Computed values

hybrid DFT (HSE06) gives La substituting for Y (20-fold site) in YCuAl2 (C2/m) (1 in 9) (remark: doubtful: it includes the strain energy of another functional's geometry) a substitutional energy of -0.11 eV. DFT (r2SCAN) predicts that the point defect Sb_Ga⁰ (site 3 of 5) in Al₃Ga₅Sb₈ (No. 8) (pure-element reservoirs, 48-atom supercell) has a defect formation energy of 2.09 eV. vdW-DF-C09 predicts that the (110) surface of CsRb4Br5 (I4/mmm) (6.9 Å film) has an electron affinity χ of 0.95 eV. r2SCAN+SOC predicts that ZnPtRu₃ (No. 15) has a density of states N(E) averaged over approximately EF ± 0.4 eV of 0.906 states/eV per atom. hybrid DFT (HSE06) gives a freestanding sheet of TaHfS₃Se a calculated widest band gap in the vicinity of the Fermi level of 0.436 eV and a calculated occupied-unoccupied gap of 0.000 eV. DFT (r2SCAN) gives the (001) face of Sn₆Ru₄Ca (No. 121) (4.9-Å-thick slab) a calculated bandgap energy of 0.00 eV. r2SCAN+SOC predicts that the (101̄0) face of Bi₂PtSr₆ (No. 189) (22.9-Å-thick slab) has a density of states N(E) averaged over approximately EF ± 0.2 eV of 0.604 states/eV per atom. Experimentally, In2PdLa (Cmcm) has a = 4.638, b = 10.743, c = 7.464 Å (diffraction, on the paper's own axes). DFT (r2SCAN) predicts that In₂PdLa (No. 63) has a unit cell dimension a of 4.682 Å, a lattice parameter b of 10.80 Å, a c lattice constant of 7.538 Å, a density ρ of 8.272 g/cm3, an average nearest-neighbor distance of 2.874 Å and a smallest interatomic separation of 2.817 Å. DFT (PBEsol) predicts that SrTeO₄ (No. 15) (remark: doubtful) has a harmonic average of the effective mass of holes over crystal directions of 2.712 m_e. AM05 predicts that the point defect Ge_As (site 2 of 4) in Mn₄As₆S₃ (No. 160) (1 out of 12) (remark: doubtful: it includes the strain energy of another functional's geometry) has a substitutional energy of 0.29 eV. DFT-LDA predicts that the (101̄0) face of beta-Be₃N₂ (9.8-Å-thick slab) (remark: doubtful: it includes the strain energy of another functional's geometry) has a γ_surf of 2.33 J m⁻². DFT (PBEsol) predicts that Re substituting for Nb in NbS (P3m1) (1 in 18) has a substitutional energy of 2.97 eV. mBEEF gives the (010) face of PtIr₅Sc₆ (No. 65) (6.6-Å-thick slab) a density of states N(E) averaged over approximately EF ± 0.2 eV of 0.540 states/eV per atom. AM05 gives the (010) face of BiRuSb (No. 14) (6.8-Å-thick slab) a VBM depth below vacuum of 4.30 eV. DFT (r2SCAN) predicts that Ni₄Ru₄WMo (No. 38) has a heat of formation of 0.18 eV per atom. DFT-LDA gives the point defect La_Ba in InWBa₂O₆ (No. 225) (1 out of 8) (remark: doubtful: the average over energy may be far from the value at the Fermi level itself, and can even change the other way) a density of states N(E) averaged over approximately EF ± 0.4 eV of 0.581 states/eV per atom. hybrid DFT (HSE06) gives Pb₃SnPt₁₂ (No. 229) a calculated bandgap energy of 0.00 eV. DFT (r2SCAN) gives Ga₂Ti (No. 141) a heat of formation of -0.49 eV per atom. optPBE-vdW gives a film, in (001) orientation, of Ni₅Pt₆Mo (~11 Å thick ({110} of the parent tetragonal lattice), outermost Ni replaced by Co) a work function of 5.28 eV. vdW-DF-C09 predicts that Ni3In2Se2 (R-3m) has a density of states N(E) averaged over approximately EF ± 0.4 eV of 0.532 states/eV per atom. MS1 predicts that the point defect V_S⁰ in Zn₄STe₃ (No. 38) (pure-element reservoirs, 32-atom supercell) (remark: doubtful: it includes the strain energy of another functional's geometry) has a defect formation energy of 3.53 eV. MN15-L predicts that the point defect Cd_Ga in GaZr₂C (No. 166) (with 25% cadmium) has a density of states N(E) averaged over approximately EF ± 0.4 eV of 0.415 states/eV per atom. Experiment gives undoped V2O5 (Pmmn) an optical gap of 2.31 eV (powder, diffuse reflectance). r2SCAN+rVV10 predicts that the point defect Cl_O (3-fold site) in V₂O₅ (No. 12) (1 out of 20) has a calculated widest band gap in the vicinity of the Fermi level of 1.641 eV and a calculated occupied-unoccupied gap of 0.321 eV. HSEsol predicts that the point defect Cl_S (site 3 of 4) in Pt₄S₄Se₃Te (No. 6) (1 out of 8) has a density of states N(E) averaged over approximately EF ± 0.4 eV of 0.160 states/eV per atom.